Computed values

Within PET-MAD, the tetragonal LaFe2Si2(001) surface (I4/mmm) is found to have an energy of the N2 dissociation transition state, optimised and evaluated with a machine-learned interatomic potential of 1.26 eV, a MLIP molecular adsorption energy of N2 (MLIP-relaxed structures) of -0.47 eV and an E_ads(dissociated N2, adjacent fragments, MLIP//MLIP) of -0.07 eV.

Within DFT-r2SCAN, hexagonal Ti3V2Sn3 (P63/mcm) is found to have a largest atomic magnetic moment of 1.74 μ_B, a saturation magnetisation μ_0M_s of 0.00 T, a magnitude of the spin polarization at the Fermi level of 0.0 % and an energy change from FM to the most stable non-FM ordering of -187 meV per magnetic atom.

AuPbSn (P63mc) was studied in PBEsol, harmonic (remark: relaxed again to a c axis 7% shorter than its try's), where its minimum PBEsol ω_opt at Γ (< 0 if imaginary) equals 42 cm⁻¹, its highest Γ-point phonon frequency without LO-TO splitting (PBEsol) equals 120 cm⁻¹, its lowest cell-doubling zone-boundary phonon frequency from PBEsol (imaginary frequencies given as negative) equals -7 cm⁻¹, its PBEsol frequency of the most unstable phonon mode (negative, or 0 if no mode is unstable) equals -7 cm⁻¹ and its maximum phonon frequency (PBEsol) equals 128 cm⁻¹.

tetragonal Pt2RhGa (P4/nmm) was studied in DFT-PBE, where its formation energy equals -0.30 eV/atom.

Within DFT-r2SCAN, Si: the Si(001) surface with 1 N and 1 H added, and 3 Si removed, structure 040bfa is found to have an energy relative to the starting structure of -0.94 eV.

Within DFT-HSE06, Cu3PS4 (P-43m) is found to have a theoretical Eg (direct) of 1.34 eV.

Within HSE06 defect energies with mass action, WS2 (dopant: Nb, doping density: 10^20.55/cm³, growth: 900 °C at anion share 0.8) is found to have a log₁₀ of the hole density in cm⁻³ of 20.55 and a supersaturation (μ − μ_sat) of 0.0335 eV.

Within VASP (PBE+U), a 5 nm film of Ga17In19N36 doped with strontium is found to have a trap level above the valence band edge of 0.7611 eV, an electron capture barrier height of 0.0756 eV and a log10 of the trap-assisted (SRH) recombination lifetime of -9.19 s.

Within r2SCAN+rVV10, hexagonal TlBO3 (P6322) is found to have a mass per unit volume of 7.56 g/cm³, an energy relative to competing phases of 41 meV/atom and an energy of cohesion of 5.15 eV/atom.

Within DFT-r2SCAN, RhSn4 (Ccce) is found to have a V/N of 23.2 Å3/atom.

Within DFT-r2SCAN, trigonal YSnSbO6 (P-31c) is found to have a formation energy of -2.35 eV/atom.

Within evGW0 from PBE, tetragonal CsCaBi (P4/nmm) is found to have a lowest direct quasiparticle bandgap at the evGW₀ level of 2.11 eV.

fourfold vacancy beside Sn and Ta in HfO2 at Δμ(O) = −1 eV was studied in DFT-HSE06, where its thermodynamic trap depth for the first electron equals 2.71 eV, its optical trap energy of the first electron equals 4.42 eV and its U (correlation energy) equals -0.654 eV.

Within our DFT code (PBEsol+U), h⁺ in In2O3 (corundum) at +1% and −3% strain is found to have an energy gain upon self-trapping of 0.913 eV, a migration energy Em of 0.425 eV and an optical ionization energy of 2.25 eV.

triclinic Cu8Sn2S9 (P1) was studied in DFT-PBEsol, where its formation energy equals -0.31 eV/atom.

Within DFT-PBEsol, a 16-µm-thick diamond-cubic carbon drift layer doped at 4×10¹⁵ cm⁻³ is found to have a ΔEf relative to the binaries of 0.0 meV/atom.

rhombohedral CsLuS2 (R-3m) was studied in the study of doping limits (r2SCAN+rVV10, against HSE06's band edges), where its n-type doping limit below the CBM equals -0.78 eV and its EF − EV at the p-type doping limit equals -0.36 eV.

Within r2SCAN+D4, wurtzite ZnTe is found to have a V/N of 28.2 Å3/atom. When it is measured, the volume is 27.59 Å³/atom (diffraction).

Within the study of a defect (r2SCAN, against HSE06's band edges), Au replacing Cu in tetragonal LaCuOS (P4/nmm) is found to have a defect formation energy E_f (EF at midgap, most favorable chemical potentials) of 0.77 eV.

orthorhombic BaSi2O5 (Pmn21) was studied in r2SCAN+rVV10, where its mass per unit volume equals 3.81 g/cm³, its energy relative to competing phases equals -2 meV/atom and its energy of cohesion equals 6.48 eV/atom. In the lab, BaSi2O5 (sanbornite, Pnma) shows a density of 3.77 g/cm³ (single crystal, calculated from X-ray cell).

hexagonal KBaSb (P63/mmc) was studied in r2SCAN+rVV10, where its mass per unit volume equals 4.32 g/cm³, its energy relative to competing phases equals -62 meV/atom and its energy of cohesion equals 3.01 eV/atom.

tetragonal Ca2HfTiSb2 (P-4m2) was studied in DFT-r2SCAN, where its mass per unit volume equals 5.99 g/cm³, its energy relative to competing phases equals 75 meV/atom, its energy of cohesion equals 4.18 eV/atom and its Fermi-level density of states equals 0.25 per eV per atom.

Within HSE06+D3, CuAlS2 (Pmc21) is found to have a magnetization M of 0.00 μ_B/atom.

Pt on H-terminated 2-atomic-layer Si on GaAs(110) was studied in DFT-PBEsol, where its log₁₀(midgap DOS) equals 13.72 per eV and cm² and its separation work equals 2.85 J/m².

Within r2SCAN+rVV10, monoclinic RbBiO2 (C2/c) is found to have a formation energy of -1.51 eV/atom.

orthorhombic BaGa (Cmcm) was studied in DFT-PBE, where its mass per unit volume equals 4.84 g/cm³, its energy of cohesion equals 2.62 eV/atom and its Fermi-level density of states equals 1.53 per eV per atom.

Within r2SCAN+rVV10, monoclinic BaPb(OH)4 (P2) is found to have a theoretical Eg (direct) of 3.49 eV.

Within DFT-PBE, the tetragonal BaBe2Ge2(112) surface (I4/mmm) is found to have a WF of 3.38 eV.

Within DFT-PBEsol, rhombohedral Re53Sn (R32) is found to have a formation energy of 0.02 eV/atom.

Within VASP (PBE, rigid bands), H|Ge1Si1|H at +2.5% strain with 15×10¹² electrons per cm² is found to have an electric-field-induced change in Eg of 23 meV, a voltage on the gate of 2.10 V and a t_CET of 1.92 nm.

Within DFT-r2SCAN, MgO host cell + 2 B + 1 C + 1 O − 2 Mg (total charge +1, structure ID 209149) is found to have an energy relative to the starting structure of -3.68 eV.

monoclinic BaS2 (C2/c) was studied in r2SCAN+rVV10, where its magnetization M equals 0.00 μ_B/atom.